At the G₀W₀@r2SCAN level, scandium digermanate (Fd-3m) (start: r²SCAN) shows a smallest vertical quasi-particle gap at the G₀W₀ level with an r²SCAN reference of 6.54 eV and a ΔE_g (direct minus fundamental, G0W0 from r²SCAN) of 0.11 eV. At the G₀W₀@r2SCAN level, SmTiO2N (Pmc21) (start: r²SCAN) (remark: 4f levels left out) shows a smallest vertical quasi-particle gap at the G₀W₀ level with an r²SCAN reference of 3.12 eV and a ΔE_g (direct minus fundamental, G0W0 from r²SCAN) of 0.22 eV. At the G₀W₀@r2SCAN level, Cd2Zn2PSe2I (Pc) (start: r²SCAN) shows a smallest vertical quasi-particle gap at the G₀W₀ level with an r²SCAN reference of 2.38 eV and a ΔE_g (direct minus fundamental, G0W0 from r²SCAN) of 0.00 eV. At the G₀W₀@r2SCAN level, SbAsTeSe2 (P21/c) (start: r²SCAN) shows a smallest vertical quasi-particle gap at the G₀W₀ level with an r²SCAN reference of 1.41 eV and a ΔE_g (direct minus fundamental, G0W0 from r²SCAN) of 0.31 eV. At the G₀W₀@r2SCAN level, RuOsSi4 (Cmce) (start: r²SCAN) shows a smallest vertical quasi-particle gap at the G₀W₀ level with an r²SCAN reference of 1.19 eV and a ΔE_g (direct minus fundamental, G0W0 from r²SCAN) of 0.05 eV. According to G₀W₀@r2SCAN, CsLiMg2O3 (Ama2) has a smallest vertical quasi-particle gap at the G₀W₀ level with an r²SCAN reference of 5.91 eV and a ΔE_g (direct minus fundamental, G0W0 from r²SCAN) of 0.00 eV. According to G₀W₀@r2SCAN, Sr3SbBO3 (P63/mmc) (start: r²SCAN) has a smallest vertical quasi-particle gap at the G₀W₀ level with an r²SCAN reference of 3.78 eV and a ΔE_g (direct minus fundamental, G0W0 from r²SCAN) of 0.05 eV. According to G₀W₀@r2SCAN, Ra2CaH2O2 (I4/mmm) (start: r²SCAN) has a smallest vertical quasi-particle gap at the G₀W₀ level with an r²SCAN reference of 5.20 eV and a ΔE_g (direct minus fundamental, G0W0 from r²SCAN) of 0.40 eV. According to G₀W₀@r2SCAN, InAlO3 (Pnma) (start: r²SCAN) has a smallest vertical quasi-particle gap at the G₀W₀ level with an r²SCAN reference of 4.74 eV and a ΔE_g (direct minus fundamental, G0W0 from r²SCAN) of 0.00 eV. At the G₀W₀@r2SCAN level, HoWO4Cl (P4/nmm) (remark: 4f levels left out) shows a smallest vertical quasi-particle gap at the G₀W₀ level with an r²SCAN reference of 7.03 eV and a ΔE_g (direct minus fundamental, G0W0 from r²SCAN) of 0.00 eV. At the G₀W₀@r2SCAN level, potassium metastannate (Pnma) (start: r²SCAN) shows a smallest vertical quasi-particle gap at the G₀W₀ level with an r²SCAN reference of 4.88 eV and a ΔE_g (direct minus fundamental, G0W0 from r²SCAN) of 0.00 eV. At the G₀W₀@r2SCAN level, Sn3WSe5 (Pc) (start: r²SCAN) shows a smallest vertical quasi-particle gap at the G₀W₀ level with an r²SCAN reference of 1.32 eV and a ΔE_g (direct minus fundamental, G0W0 from r²SCAN) of 0.18 eV. At the G₀W₀@r2SCAN level, rocksalt baria (start: r²SCAN) shows a smallest vertical quasi-particle gap at the G₀W₀ level with an r²SCAN reference of 3.85 eV and a ΔE_g (direct minus fundamental, G0W0 from r²SCAN) of 0.00 eV. Experimentally, it has a smallest direct gap of 3.98 eV (NaCl type, single crystal, 2 K, direct gap at X point). At the G₀W₀@r2SCAN level, yttrium vanadate (I41/amd) shows a smallest vertical quasi-particle gap at the G₀W₀ level with an r²SCAN reference of 5.20 eV and a ΔE_g (direct minus fundamental, G0W0 from r²SCAN) of 0.00 eV. Measurements on YVO4 (I41/amd) find an optical gap of 4.0 eV (approximate absorption edge). According to G₀W₀@r2SCAN, disodium peroxide (P-62m) (start: r²SCAN) has a smallest vertical quasi-particle gap at the G₀W₀ level with an r²SCAN reference of 6.51 eV and a ΔE_g (direct minus fundamental, G0W0 from r²SCAN) of 0.46 eV. At the G₀W₀@r2SCAN level, InGaAl2P4 (Pmn21) (start: r²SCAN) shows a smallest vertical quasi-particle gap at the G₀W₀ level with an r²SCAN reference of 2.69 eV and a ΔE_g (direct minus fundamental, G0W0 from r²SCAN) of 0.25 eV. According to G₀W₀@r2SCAN, NaNbTe2 (P63/mmc) (start: r²SCAN) has a smallest vertical quasi-particle gap at the G₀W₀ level with an r²SCAN reference of 1.19 eV and a ΔE_g (direct minus fundamental, G0W0 from r²SCAN) of 0.36 eV. According to G₀W₀@r2SCAN, cubic perovskite strontium metagermanate (start: r²SCAN) has a smallest vertical quasi-particle gap at the G₀W₀ level with an r²SCAN reference of 3.32 eV and a ΔE_g (direct minus fundamental, G0W0 from r²SCAN) of 0.74 eV. In the lab, it shows a smallest direct gap of 3.5 eV (cubic perovskite). At the G₀W₀@r2SCAN level, Cs7AsTe2 (P21/m) (start: r²SCAN) shows a smallest vertical quasi-particle gap at the G₀W₀ level with an r²SCAN reference of 1.44 eV and a ΔE_g (direct minus fundamental, G0W0 from r²SCAN) of 0.11 eV. At the G₀W₀@r2SCAN level, SrNb2Se4 (Pbcm) (start: r²SCAN) shows a smallest vertical quasi-particle gap at the G₀W₀ level with an r²SCAN reference of 1.20 eV and a ΔE_g (direct minus fundamental, G0W0 from r²SCAN) of 0.19 eV. At the G₀W₀@r2SCAN level, zircon-type ZrSiO4 (start: r²SCAN) shows a smallest vertical quasi-particle gap at the G₀W₀ level with an r²SCAN reference of 7.59 eV and a ΔE_g (direct minus fundamental, G0W0 from r²SCAN) of 0.28 eV. According to G₀W₀@r2SCAN, rubidium tin tribromide (Pnma) (start: r²SCAN) has a smallest vertical quasi-particle gap at the G₀W₀ level with an r²SCAN reference of 2.52 eV and a ΔE_g (direct minus fundamental, G0W0 from r²SCAN) of 0.00 eV. At the G₀W₀@r2SCAN level, Cd2Sb3I (C2/c) (start: r²SCAN) shows a smallest vertical quasi-particle gap at the G₀W₀ level with an r²SCAN reference of 1.68 eV and a ΔE_g (direct minus fundamental, G0W0 from r²SCAN) of 0.25 eV. At the G₀W₀@r2SCAN level, Tl2CuVSe4 (C2) (start: r²SCAN) shows a smallest vertical quasi-particle gap at the G₀W₀ level with an r²SCAN reference of 1.58 eV and a ΔE_g (direct minus fundamental, G0W0 from r²SCAN) of 0.40 eV. At the G₀W₀@r2SCAN level, α-hafnium nitride iodide (start: r²SCAN) shows a smallest vertical quasi-particle gap at the G₀W₀ level with an r²SCAN reference of 3.35 eV and a ΔE_g (direct minus fundamental, G0W0 from r²SCAN) of 0.00 eV. At the G₀W₀@r2SCAN level, ordered RuSe0.25S1.75 (R3) (start: r²SCAN) shows a smallest vertical quasi-particle gap at the G₀W₀ level with an r²SCAN reference of 1.25 eV and a ΔE_g (direct minus fundamental, G0W0 from r²SCAN) of 0.24 eV. According to G₀W₀@r2SCAN, lithium borocarbide (P63/mmc) (start: r²SCAN) has a smallest vertical quasi-particle gap at the G₀W₀ level with an r²SCAN reference of 2.05 eV and a ΔE_g (direct minus fundamental, G0W0 from r²SCAN) of 0.34 eV. According to G₀W₀@r2SCAN, GeSi7 (P63mc) (start: r²SCAN) has a smallest vertical quasi-particle gap at the G₀W₀ level with an r²SCAN reference of 0.95 eV and a ΔE_g (direct minus fundamental, G0W0 from r²SCAN) of 0.00 eV. At the G₀W₀@r2SCAN level, Ba5BeB2N6 (I4/mmm) (start: r²SCAN) shows a smallest vertical quasi-particle gap at the G₀W₀ level with an r²SCAN reference of 3.25 eV and a ΔE_g (direct minus fundamental, G0W0 from r²SCAN) of 0.69 eV. At the G₀W₀@r2SCAN level, scandium sesquitelluride (C2/c) (start: r²SCAN) shows a smallest vertical quasi-particle gap at the G₀W₀ level with an r²SCAN reference of 1.97 eV and a ΔE_g (direct minus fundamental, G0W0 from r²SCAN) of 0.88 eV. According to G₀W₀@r2SCAN, InSe (P-3m1) (start: r²SCAN) has a smallest vertical quasi-particle gap at the G₀W₀ level with an r²SCAN reference of 1.26 eV and a ΔE_g (direct minus fundamental, G0W0 from r²SCAN) of 0.00 eV. When InSe (hexagonal layered) is measured, the smallest direct gap is 1.4 eV. According to G₀W₀@r2SCAN, Sr3MgZnAs2Se2 (R3m) (start: r²SCAN) has a smallest vertical quasi-particle gap at the G₀W₀ level with an r²SCAN reference of 2.09 eV and a ΔE_g (direct minus fundamental, G0W0 from r²SCAN) of 0.00 eV.